Computed values

Within r2SCAN+SOC, Ti$_7$P$_3$ [P6$_3$mc] (fixed Sc$_7$P$_3$ cell) is found to have a N(E) within ~0.4 eV of E$_F$ of 1.197 states/eV per atom. lead telluride [P6$_3$mc] (fixed HgTe cell) was studied in MACE-MPA-0 (machine-learned potential) (remark: without LO-TO splitting), where its maximum zone-center phonon frequency (no LO-TO splitting) equals 158 1/cm. Experimentally, unstrained PbTe (rock salt, Fm-3m) has a highest zone-centre phonon of 18 cm⁻¹ (5 K, optical spectroscopy). Within OFR2, W$_6$NiGa [Pm$\bar{3}$] (+3.6% biaxial strain in (110), no Poisson relaxation) is found to have a calculated bandgap energy of 0.00 eV. Within r2SCAN, Ca$_2$ZnWO$_6$ [Fm$\bar{3}$m] (remark: doubtful) is found to have an electron band mass of 1.77 m_0. Within PBEsol, KReF$_6$ [Fm$\bar{3}$m] is found to have a net magnetic moment μ of 0.25 μB per atom. Within MACE-MPA-0 (machine-learned potential), Ca2Nb2O7 [C2/m] (-1% biaxial strain in the (001) plane) is found to have a strain energy per atom of 0.993 meV atom⁻¹ and an avg. in-plane stress (+ = tension) of -0.965 GPa. Within r2SCAN+SOC, ordered K0.5Rb2.5AuBr2 [C2/m] is found to have a formation enthalpy of -1.44 eV per atom. Within BEEF-vdW, KZnN$_3$O$_6$ [R3] is found to have a calculated E$_g$ (direct) of 2.401 eV. Within PBEsol, ScTiRh$_2$ [P4/mmm] is found to have an average volume per atom of 15.4 Å3/atom. Y$_6$As$_5$S [C2/m] (under biaxial strain of +3% in the (001) plane) was studied in PBEsol, where its average volume per atom equals 24.0 Å3/atom. scandium oxide [Pbcn] was studied in HSE06, where its formation enthalpy equals -3.68 eV per atom. Measurements on Sc2O3 (cubic, Ia-3) find a formation enthalpy of -1908.3 kJ/mol (298 K). TaMoIrRh [Pmmm] was studied in LDA, where its N(E) within ~0.2 eV of E$_F$ equals 0.759 states/eV per atom. Within HSE06, Ba$_4$Pd [Pm$\bar{3}$m] (remark: without LO-TO splitting) is found to have a maximum zone-center phonon frequency (no LO-TO splitting) of 86 1/cm. Ni6ZnGe [P-6m2] was studied in MACE-MPA-0 (machine-learned potential), where its Hill shear modulus equals 58.69 GPa, its E$_{Hill}$ equals 157.9 GPa, its C11 equals 256.7 GPa, its C12 equals 141.7 GPa, its C13 equals 106.9 GPa and its C33 equals 304.2 GPa. Within PBEsol, CaSrSc4O8 [P-31m] is found to have a formation enthalpy of -3.16 eV per atom. PdCu$_2$Li$_2$ [R$\bar{3}$m] was studied in r2SCAN, where its compression modulus equals 77 GPa. Within mBEEF, Pb$_4$GeTe$_5$ [I4] (remark: doubtful) is found to have a m$_h$* (harmonic average over directions) of 0.181 m_0. Within HSE12, Ag$_8$Ni [I4/mmm] is found to have a calculated bandgap energy of 0.00 eV. Within r2SCAN, Li2CaPH [Cmcm] (on the lattice of Li2SrPH) is found to have an electron band mass of 1.08 m_0. Within MS0, B2 IrGa is found to have an E − E(Pnma) of -108.3 meV atom⁻¹. Within PBEsol, Ru$_2$Co$_2$Ni$_3$ [Cmmm] (fixed Fe$_2$Co$_2$Ni$_3$ cell) is found to have a net magnetic moment μ of 0.63 μB per atom. Within r2SCAN, Sr$_3$LaRuZnO$_8$ [Amm2] (under biaxial strain of -0.8% in the (100) plane) is found to have a largest atomic spin magnetic moment of 2.009 μB, a strain energy per atom of 1.418 meV atom⁻¹ and an avg. in-plane stress (+ = tension) of -1.878 GPa. C$_5$H$_5$N$_3$O [P$\bar{1}$] (8 GPa) was studied in HSE06+D3(BJ), where its min. optical phonon freq. at Γ (imag. as negative) equals 72.39 1/cm. Hf$_2$CrMn [Fm$\bar{3}$m] was studied in PBEsol+DMFT, where its largest screened d-shell local moment in the paramagnetic phase equals 1.871 μB, its largest instantaneous d-shell magnetic moment equals 2.580 μB and its effective mass enhancement equals 2.677. Within HISS, RhTi4Al5 [P4/mmm] is found to have an average volume per atom of 15.5 Å3/atom. WPd7 [I4/mmm] was studied in LAK, where its average volume per atom equals 16.1 Å3/atom. Within MACE-MPA-0 (machine-learned potential), GaBiSe$_2$ [C2/c] is found to have a compression modulus of 57 GPa. MgHg$_5$S$_2$Te$_4$ [P3m1] was studied in N12-SX, where its calculated bandgap energy equals 0.00 eV. C$_2$H$_5$O$_3$Re [P2$_1$/c] (4.5 GPa) was studied in rVV10 (remark: doubtful: two programs disagree under rVV10), where its m$_h$* (harmonic average over directions) equals 4.306 m_0. CrAu$_5$ [C2/m] (-2% strain applied along the [001] axis) was studied in PBEsol, where its N(E) within ~0.4 eV of E$_F$ equals 0.438 states/eV per atom, its largest atomic spin magnetic moment equals 3.512 μB, its strain energy per atom equals 2.909 meV atom⁻¹ and its uniaxial tensile stress (negative in compression) equals -2.728 GPa. Within PBEsol, Co$_2$BiSbO$_6$ [R$\bar{3}$] (spin-paired calculation) is found to have a N(E) within ~0.2 eV of E$_F$ of 0.598 states/eV per atom and a relative energy (reference: run with ferromagnetic initial moments) of 38.49 meV per Co atom. Within PET-OMAD-S (machine-learned potential), SnGe$_4$Si [P3m1] is found to have a compression modulus of 61 GPa.